r²SCAN run on Nb2NiOs5 intermetallic in Cmcm finished: net magnetic moment μ = 0.00 μB/atom
GGA-PBEsol run on lead magnesium oxide PbMgO3 in R3c finished: average linear CTE at 300 K from full quasi-harmonic PBEsol calculations = 9.3 ppm/K, magnitude ratio of negative to positive mode contributions to the CTE at 300 K (PBEsol) = 0.0 %
r²SCAN run on PuNiAl intermetallic in P-62m finished: calculated band-gap energy = 0.00 eV
r²SCAN, from the elastic constants run on barium strontium yttrium oxide Ba2SrY4O9 in R3 finished: polycrystalline longitudinal sound velocity = 5.85 km/s, v_t (polycrystal) = 3.09 km/s, Θ_D (elastic) = 400 K
r²SCAN run on manganese rhodium gallium antimonide Mn2Rh4GaSb in P4/mmm finished: calculated band-gap energy = 0.00 eV
r²SCAN0 run on KYCl4 in P2/c finished: volume per atom = 32.1 Å³ per atom
r²SCAN run on zirconium fluoride ZrF4 in P21/c finished: volume per atom = 12.0 Å³ per atom; vs observed: ZrF4 (P42/m): volume = 12.04 Å³/atom (293 K, diffraction)
r²SCANh run on trirutile-type Bi2MgO6 finished: net magnetic moment μ = 0.00 μB/atom
r²SCAN+rVV10 run on rock salt AgCl in Fm-3m finished: calculated smallest direct band-gap energy E_g,dir = 3.60 eV; vs observed: smallest direct gap = 5.15 eV (single crystal, direct transition at zone centre)
DD-RSH-CAM with spin-orbit coupling run on potassium lead chloride K2PbCl6 in P21/c finished: calculated bandgap difference (lowest direct − fundamental, DD-RSH-CAM) = 0.02 eV
GGA-PBEsol run on barium rhodium oxide BaRhO3 in Pm-3m finished: formation energy from the elements = -1.64 eV per atom
PBEsol+DMFT at 600 K run on Cu2ZnO3 in F222, double counting: following, kelvin: 600 finished: DMFT magnetic-ion character of the band-edge states (lesser of the two edge values, 0 if there is no gap or a broad band defines it) = 44 %
r²SCAN run on RbTaF6 in Fm-3m finished: E_hull (compound itself excluded from the hull) = 27 meV per atom
GGA-PBEsol run on strontium tantalum oxide SrTa2O6 in P4/mmm finished: volume per atom = 13.6 Å³ per atom; vs observed: SrTa2O6 (Pnma): volume = 13.12 Å³/atom (diffraction)
r²SCAN run on CdSi2Te in P2221 finished: density ρ = 4.57 g/cm3, E_hull (compound itself excluded from the hull) = 439 meV per atom, atomisation energy per atom = 3.01 eV per atom, total density of states (TDOS) at E_F = 0.03 per eV per atom
BEEF-vdW against the same mixture run on Be2SiON2 in I-4m2, compare: mixture finished: E(compound) − E(competing-phase mixture) in BEEF-vdW = 26 meV per atom